Calculated properties

InNZr3 in Cmcm by DFT (PBEsol) -> energy of formation -1.04 eV per atom
Cu2S2Tl in I4/mmm by DFT (r2SCAN) -> volume 19.2 Å³ per atom [measured: volume 19.09 Å³/atom (diffraction)]
CuBeF4 in P21/c by r²SCAN+rVV10 -> calculated least direct gap 1.59 eV
Co2KO4Sr in I-4 by r²SCAN+U -> energy of formation -1.73 eV per atom
Br2Cl4K2Te in I4/m by DD-r²SCANH with spin-orbit coupling -> excess of the least direct gap over the band gap by DD-r2SCANH 0.41 eV
Ru2Si2Y in I4/mmm by r²SCAN+rVV10 -> net moment 0.00 μB per atom
BiClO5Te2 in P4/mmm by r²SCAN+rVV10 -> lowest optical vibration -105 cm⁻¹, highest vibration at Γ, with the longitudinal shift 625 cm⁻¹
1T-NiTe2 by r²SCAN+rVV10 -> density 7.68 g/cm³, cohesive energy 3.55 eV/atom, states at Fermi level 0.52 per eV per atom [measured: density 7.72 g/cm³ (directly measured)]